orthorhombic ZrHf2SiO8 in #21 / HSE03 / calculated band gap 5.3 eV
CsCl-type ZnAg / PBE+D3(BJ) / calculated band gap 0.0 eV; vs lab value: ZnAg (phase not stated): band gap 0 eV (metallic, no gap)
monoclinic SnGeSi2O8 in #5, +1.6% [100] uniaxial strain, lateral dimensions fixed / PBE+D3(BJ) / calculated band gap 2.9 eV
monoclinic TiSiGe in #12, +2.4% biaxial strain parallel to (001) / optB88-vdW / calculated band gap 0.0 eV
orthorhombic Nb5TaP6 in #44, +2.4% biaxial strain parallel to (010) / r²SCAN / calculated band gap 0.0 eV
trigonal Mg2Hg2S3Se in #156 / GW (G0W0@PBE) / calculated band gap 1.1 eV
CdHgBe2S4 in P3m1 / TASK / calculated band gap 2.0 eV
LaYPt4Pb4 in P4mm / LDA / calculated band gap 0.0 eV
rhombohedral ordered Sn0.125Ge0.625Si0.25 in #160 / PBE / calculated band gap 0.0 eV
monoclinic GaAlIn2N4 in #6 / HSE06@PBE / calculated band gap 1.7 eV
Al4TeSeS2 in P3m1 / PBEsol / calculated band gap 0.2 eV
monoclinic Ni3PtGeSi3 in #6, uniaxially strained by -1.5% along [001] / PBE / calculated band gap 0.0 eV
orthorhombic ordered WS1.5Se0.5 in #26 / HSE06 / calculated band gap 1.4 eV
orthorhombic SnNiMn5Ge in #38, uniaxially strained by -0.5% along [001] / PBE / calculated band gap 0.0 eV
Cs2TaNbO6 in Fm-3m / revTPSS / calculated band gap 1.6 eV
rhombohedral Al4Bi3GaO12 in #146 / HSE06@PBE / calculated band gap 3.8 eV
trigonal ZrSSe in #156 / HSE06@PBE / calculated band gap 1.3 eV; vs lab value: ZrSSe (P-3m1): band gap 1.46 eV (single crystal, n-type, approximate)
In7GaGeSe7 in P3m1 / r²SCAN / calculated band gap 0.0 eV
In2Sc2SeS3Te2, free-standing 2D crystal / HSE06 / calculated band gap 0.9 eV
chalcopyrite silver gallium telluride / HSE06@PBE / calculated band gap 1.1 eV; vs lab value: band gap 1.32 eV (chalcopyrite, direct)
Cd3SSeTe in Imm2, +2% biaxial strain in the (001) plane / HSE06@PBE / calculated band gap 1.2 eV
Pt3Pd3GeSi2 in P-62m / RPBE / calculated band gap 0.0 eV
Pb3Ge3WO12 in R3 / PBE0@PBE / calculated band gap 5.6 eV
trigonal Al3Ga3As5Sb in #156, +1.5% biaxial strain parallel to (10-10) / WC / calculated band gap 0.0 eV
alpha-MoO3 in Pnma / PBE0@PBE / calculated band gap 4.0 eV; vs lab value: band gap 2.8 eV (powder, diffuse reflectance)
tetragonal AlInPSb in #115 / PBEsol (remark: doubtful: the gap is so narrow that the bands may be crossed or inverted) / calculated band gap 0.1 eV
GaPO4 in I-4 / HSE06@PBE / calculated band gap 6.8 eV; vs lab value: GaPO4 (P3121): band gap 7.1 eV
rhombohedral Y3LaO6 in #146, 50% unlike-species pairs, R3 ordering / HSE06@PBE / calculated band gap 5.9 eV
tetragonal ordered AlP0.5As0.5 in #115, using the Ga2PAs cell parameters / HSE06@PBE / calculated band gap 1.9 eV
tetragonal Al11W2Ti3 in #99, uniaxially strained by -1.6% along [110] / PBEsol / calculated band gap 0.0 eV
tetragonal RuTiSr2O6 in #123, +3.6% biaxial strain parallel to (100) / HSEsol / calculated band gap 0.0 eV
hexagonal TlZnGd in #194 / PBEsol / calculated band gap 0.0 eV